Simulation summary

Q: What does WC give for Ta5Ni (C2/m) (remark: doubtful: it includes the strain energy of another functional's geometry)?
A: The formation energy is -0.01 eV/atom.

Task: estimate the SCAN+rVV10 result for SnCo7FeTa3 (R3m, No. 160) (under 6 GPa).
Answer: density of states within about 0.4 eV of the Fermi level 1.008 states/eV per atom, spin polarisation near the Fermi level -17.55 % and largest spin moment on one atom 2.030 μB

Q: What does SevenNet-l3i5 (machine-learned potential) give for In2BNP2 (Cm, No. 8)?
A: The shear modulus (Hill average) is 29.65 GPa, the Young's modulus (Hill average) is 79.88 GPa, the Poisson's ratio (Hill average) is 0.347, the longitudinal speed of sound in a polycrystal is 4.986 km/s, the transverse speed of sound in a polycrystal is 2.414 km/s and the elastic Debye temperature is 312.8 K.

Q: What does r²SCAN-L give for CdNi6Mn (P-6m2, No. 187)?
A: The density of states within about 0.2 eV of the Fermi level is 0.795 states/eV per atom, the spin polarisation near the Fermi level is -50.87 % and the largest spin moment on one atom is 3.594 μB.

Task: estimate the HSE06 result for CuCo2Ca2 (Immm, No. 71) (FM configuration) (remark: doubtful: the run may have ended in a false, metastable or unconverged electronic or spin state).
Answer: density of states within about 0.4 eV of the Fermi level 0.423 states/eV per atom, spin polarisation near the Fermi level -34.17 % and largest spin moment on one atom 1.733 μB

Q: What does r2SCAN give for UIrSi2 (Immm) (remark: doubtful)?
A: The bulk modulus is 151 GPa.

Task: estimate the HSE12s+SOC result for AuPd2Pt (P4/mmm, No. 123).
Answer: calculated band gap 0.00 eV

Task: estimate the PBEsol result for YLa7O12 (Pm, No. 6) (under 12 GPa).
Answer: median energy of the optical transitions 8.417 eV

Q: What does GAM give for Cd5MgSe2Te4 (P3m1, No. 156) (remark: without LO-TO splitting)?
A: The highest zone-center phonon frequency is 232 cm-1.

Task: estimate the PBEsol result for FeSi (Pm-3m, No. 221) (biaxially strained by +1.5% in the (111) plane) (remark: doubtful: the k-mesh, or the interpolation on it, may be too coarse).
Answer: density of states within about 0.2 eV of the Fermi level 0.324 states/eV per atom and mean Fermi velocity 1.570 10⁵ m/s

Q: What does MACE-MPA-0 (machine-learned potential) give for Ni5Ir3 (Cmmm, No. 65)?
A: The bulk modulus is 265 GPa.

Q: What does r²SCAN+rVV10 give for NiRu5W2 (Amm2, No. 38)?
A: The density of states within about 0.2 eV of the Fermi level is 0.631 states/eV per atom.

Q: What does r2SCAN give for Ga2Cu2Dy (I4/mmm, No. 139) (at the lattice parameters of DyCu2Si2)?
A: The largest spin moment on one atom is 4.799 μB.

Task: estimate the r2SCAN result for PtIrBaO6 (P312, No. 149) (biaxially strained by +1% in the (0001) plane) (remark: doubtful: the gap is so narrow that the bands may be crossed or inverted).
Answer: calculated band gap 0.13 eV

Q: What does rVV10 give for rhombohedral YOF?
A: The volume is 13.4 Å³/atom.
When it is measured, the volume is 13.10 Å³/atom (diffraction).

Q: What does r2SCAN give for MgCd4Zn3Te8 (P3m1)?
A: The mean electron effective mass is 0.11 m_e.

Task: estimate the r²SCAN+SOC result for AlPd2Y (P6_3/mmc, No. 194).
Answer: density of states within about 0.2 eV of the Fermi level 0.550 states/eV per atom

Q: What does r²SCAN+D3(BJ) give for Mo2WVSe8 (Imm2, No. 44)?
A: The volume is 20.3 Å³/atom.

Task: estimate the GW (G0W0@HSE06) result for Cs2TaOBr5 (I4mm) (on the lattice of Cs2TaOCl5).
Answer: calculated smallest direct gap 4.512 eV

Q: What does GW (G0W0@PBEsol) give for TiZrMg2O6 (R3, No. 146)?
A: The calculated smallest direct gap is 5.828 eV.

Task: estimate the HSE06 result for CeAs5 (P21/m) (at 4.5 GPa).
Answer: calculated band gap 0.00 eV

Task: estimate the mBEEF result for HfZrTaNbSn2 (Ama2).
Answer: density of states within about 0.4 eV of the Fermi level 0.565 states/eV per atom

Q: What does r2SCAN give for alpha′-InAg3 (Pm-3m, No. 221) (ε = +3.6% along [111], all other strain components zero)?
A: The density of states within about 0.2 eV of the Fermi level is 0.294 states/eV per atom, the mean Fermi velocity is 12.68 10⁵ m/s, the energy relative to the unstrained cell is 9.507 meV/atom and the uniaxial stress, positive in tension is 4.204 GPa.

Q: What does r2SCAN give for ScZrP2 (Imma)?
A: The density is 4.420 g/cm³, the mean distance to the nearest neighbour is 2.648 Å, the lattice constant a is 7.488 Å, the lattice constant b is 10.60 Å and the lattice constant c is 7.499 Å.

Task: estimate the r2SCAN result for RuN4 (P-1).
Answer: lattice constant a 3.163 Å, lattice constant b 3.810 Å, lattice constant c 3.875 Å, density 6.186 g/cm³ and mean distance to the nearest neighbour 1.478 Å

Task: estimate the PET-OMAD-S (machine-learned potential) result for AlMg3Ba4 (P4/mmm, No. 123).
Answer: volume 37.7 Å³/atom

Task: estimate the SevenNet-0+D3(BJ) (machine-learned potential) result for NOBr (Pnma) (remark: doubtful: it relaxed to a cell whose proportions differ from the given one's by over 8%).
Answer: shear modulus (Hill average) 4.35 GPa, Young's modulus (Hill average) 12.01 GPa and Poisson's ratio (Hill average) 0.380

Q: What does CHGNet 0.3.0+D3(BJ) (machine-learned potential) give for C6Br6 (P2_1/c, No. 14) (biaxially strained by +1.5% in the (100) plane) (remark: doubtful: it relaxed to a cell whose proportions differ from the given one's by over 8%)?
A: The volume is 20.7 Å³/atom.

Task: estimate the PBEsol result for NiTiLa2O6 (R-3, No. 148).
Answer: largest spin moment on one atom 1.506 μB
In the lab, NiTiLa2O6 (P21/c) shows an ordered moment of 2.05 μB (for Ni, 1.5 K, neutron powder diffraction).

Q: What does LDA give for BiIn5Au6 (R32, No. 155)?
A: The density of states within about 0.4 eV of the Fermi level is 0.369 states/eV per atom.

Task: estimate the PBEsol result for In2Ti5 (C2/m, No. 12) (ε_[001] = -1%, uniaxial).
Answer: volume 17.5 Å³/atom

Task: estimate the r2SCAN result for PtMgF6 (P-31c, No. 163).
Answer: formation energy -2.42 eV/atom